Computed values

MACE-MPA-0 (machine-learned potential) run on Be3PbO4 in No. 190 finished: average volume per atom = 10.7 Å3/atom
PET-OMAD-S (machine-learned potential) run on ordered Hf1.5Ti1.5C2 in No. 156, at a pressure of 16 GPa finished: average volume per atom = 12.4 Å3/atom
MACE-MPA-0 (machine-learned potential) run on Mn2RuPtP2 in Pmn21 finished: average volume per atom = 13.8 Å3/atom
DFT-PBEsol run on CsPbCl3 (caesium lead chloride) in No. 62 finished: average volume per atom = 32.4 Å3/atom [expt.: CsPbCl3 (Pm-3m): volume 35.22 Å³/atom (diffraction)]
PET-OMAD-S (machine-learned potential) run on HgCd5S2Se4 in No. 156, ε_biax = +1.6% in the (0001) plane finished: average volume per atom = 27.6 Å3/atom
rev-vdW-DF2 run on Si5C3 in Pm, -1% uniaxial strain along [100] finished: average volume per atom = 12.8 Å3/atom
PET-OMat-S (machine-learned potential) run on TiO2 (titanium(IV) oxide) in No. 152 finished: average volume per atom = 20.2 Å3/atom [expt.: TiO2 (P42/mnm): volume 10.39 Å³/atom (diffraction)]
PET-MAD-S 1.6+D3(BJ) (machine-learned potential) run on spinel tritin tetranitride in No. 227, at a pressure of 9 GPa finished: average volume per atom = 12.5 Å3/atom